DFT results

At the PET-OMat-S (machine-learned potential) level, Na substituting for Zr in HfZr in P-6m2 (1 in 18) shows a substitution energy E_sub of 1.73 eV.
According to PBE0@PBE, Li2NaAgS2 in P-4m2, no. 115 has a calculated band-gap energy of 3.37 eV.
At the PBEsol level, a (11-20) slab of ordered InAs0.5Sb0.5 in P3m1, no. 156 (6.7 Å thin film) shows a surface energy σ of 0.43 J/m2.
At the r2SCAN level, a (100) film of TiSi (about 7 Å thick, with Zr for the outermost Ti) shows a density of states within about 0.2 eV of the Fermi energy of 0.472 states/eV per atom.
According to LDA, Se_As^{0} (4-fold site) in Sc2ZrAs2Se2 in Pmmm, no. 47 (periodic cell with 28 atoms) has an avg. 1NN radial relaxation around the defect (+ outward, − inward) of 0.015 Å and a maximum displacement of a host atom from its unrelaxed position of 0.029 Å.
According to PBE, Sb_Bi in β-Bi2Ti4O11 (sublattice concentration 1/4) has a cell length a of 14.96 Å, a b of 3.787 Å, a c of 10.38 Å, a mean dopant–neighbour distance over the 5 closest atoms of 2.366 Å and a lattice volume change on a per-atom basis of 0.539 %.
According to r2SCAN+D3(BJ)-ATM, a sheet of NbMoReS6 in Cm, no. 8 (1L) has a conduction band minimum below the vacuum level of 4.61 eV.
At the LDA level, P substituting for Si (site 4 of 5) in Sn3Si5 in P3m1 (1 in 20) (remark: doubtful: it includes the strain energy of another functional's geometry) shows a substitution energy E_sub of -0.09 eV.
According to PBE, a neutral Si vacancy in orthorhombic tridymite (SiO2) in C2221 (36-atom cell, O-rich) has a ΔE_f of 7.37 eV.
According to PBE, Pb_Ga (site 1 of 2) in defect chalcopyrite ZnGa2Te4 (sublattice concentration 1/10) (remark: doubtful) has a substitution energy E_sub of 1.01 eV.
At the PBE+D4 level, a (001) slab of anticotunnite Na2S (16.6 Å thin film) shows a valence band maximum below the vacuum level of 3.92 eV.
According to PBE, a sheet of HfSSe in C2/m (1 layer) has a valence band maximum below the vacuum level of 5.91 eV.
At the LDA level, a (11-20) slab of 2H-AlP (5.8 Å thin film) shows a surface energy σ of 1.12 J/m2.
According to PBEsol, a (0001) slab of Mn3Ir in P63/mmc, no. 194 (8.0 Å thin film) (remark: doubtful) has a surface energy σ of 3.05 J/m2.
In the lab, the (110) surface of AlSb (F-43m) shows an ionisation energy of 5.15 eV (single crystal, (110) face, photoelectric threshold). According to PBEsol, a (110) slab of AlSb (8.7 Å thin film) has a valence band maximum below the vacuum level of 4.90 eV.
At the PBE+rVV10L level, a sheet of BiSbTe3 in R3m (3 layers) (remark: doubtful) shows a conduction band minimum below the vacuum level of 4.49 eV.
According to SCAN, Pt_Se^{0} in PtSeTe in P-3m1, no. 164 (periodic cell with 24 atoms) has a density of states within about 0.4 eV of the Fermi energy of 0.302 states/eV per atom.
At the r2SCAN level, Au_Ag in Ag (sublattice concentration 1/27) (remark: doubtful: it includes the strain energy of another functional's geometry) shows a substitution energy E_sub of -0.24 eV.
At the PW91 level, the (11-20) surface of PbSnSTe in R3m (4.3 Å film) shows a conduction band minimum below the vacuum level of 3.47 eV.
According to rSCAN, SnHfSiO6 in P2, no. 3 (remark: doubtful: it includes the strain energy of another functional's geometry) has an E_mix (ref. SnSi2O6 and SnHf2O6, both C222) of -1.451 meV atom⁻¹.
According to PBEsol, ordered Zr0.5Ti0.5Si2 in Amm2, no. 38 has a ΔE_f of -0.70 eV per atom.
At the PBE level, As_S in CdZnSeS in Pmm2, no. 25 (sublattice concentration 1/8) shows a substitution energy E_sub of 2.16 eV.
At the PBEsol level, a (001) slab of YInN2 in I41/amd, no. 141 (11.6 Å thin film) shows a conduction band minimum below the vacuum level of 3.76 eV.
According to PBE, V_O^{0} (next to 3 Mg and 3 Zn) in ordered Mg0.75Zn0.25O in R-3m, no. 166 (32-atom supercell, elemental reference states) has a ΔE_f of 5.05 eV.
According to r2SCAN, InGa3AlBP6 in P1 has a ΔE_f of -0.43 eV per atom.
According to PBEsol, a (100) slab of In2Al3P4As in Imm2, no. 44 (8.0 Å thin film) has a ⟨d_NN⟩ of 2.392 Å, a slab thickness between the outermost nuclei of 6.973 Å and a minimum nearest-neighbour distance of 2.325 Å.
At the PBE level, Fe6PtPd in P4/mmm, no. 123 shows a density of states within about 0.4 eV of the Fermi energy of 1.093 states/eV per atom, a spin polarization near the Fermi level of -58.70 % and a largest local spin magnetic moment μ_spin of 2.745 μ_B.
According to PBEsol, RuTeSe in P213 has an atomic volume of 19.4 Å³/atom.
At the r2SCAN level, a (100) slab of ε-HfH2 (3.5 Å thin film) shows a work function Φ of 2.99 eV.
According to PBEsol, Sc3InGa4N8 in P1, no. 1 has an E_mix (ref. InGaN2 and ScGaN2, both Cm) of 11.70 meV atom⁻¹.
According to PBEsol, the (10-10) surface of wurtzite InN in P63mc (9.2 Å film) has a surface energy σ of 1.34 J/m2.
Measurements on TaS2 (P63/mmc) find a work function of 5.6 eV. At the LDA level, a sheet of TaS2 in R-3m, no. 166 (1L) shows a work function Φ of 5.31 eV.